Calculated properties

Al3B3N4As2 [No. 156] was studied in rev-vdW-DF2, where its volume equals 11.3 Å³ per atom. MnCoGe [P-62m] was studied in PET-OMat-S (machine-learned potential), where its volume equals 13.0 Å³ per atom. BaSe2Te [P-421m] was studied in MACE-MPA-0 (machine-learned potential), where its volume equals 31.6 Å³ per atom. Ta2Ru2Al [P4/mbm] was studied in MACE-MPA-0 (machine-learned potential), where its volume equals 16.5 Å³ per atom. Within r²SCAN+D3(BJ)-ATM, CuZrP2 [P4/nmm] (at 6 GPa) is found to have a volume of 14.3 Å³ per atom. Within r²SCAN+D3(BJ), C7H5N3O6 [No. 2] (remark: doubtful: the cell isn't fully relaxed) is found to have a volume of 10.2 Å³ per atom. Measurements on it find a volume of 10.99 Å³/atom (293 K, diffraction). CsCl-type RhTi was studied in DFT-r2SCAN, where its volume equals 14.8 Å³ per atom. Experimentally, RhTi (P4/mmm) has a volume of 14.60 Å³/atom (diffraction). Within DFT-r2SCAN, InAl5N5Sb [Cm] is found to have a volume of 14.4 Å³ per atom. Within SevenNet-0+D3(BJ) (machine-learned potential), In3Ga4P3Sb4 [No. 160] (at p = 8 GPa) is found to have a volume of 24.0 Å³ per atom. Na2LiNiH6 [Fm-3m] was studied in DFT-PBEsol, where its volume equals 8.8 Å³ per atom. Within PET-OMat-S (machine-learned potential), NiIr2Se4 [C2/m] (-2.4% uniaxial strain along [001]) is found to have a volume of 18.6 Å³ per atom. Within DFT-r2SCAN, YbFeIn2 [Cmcm] is found to have a volume of 21.9 Å³ per atom.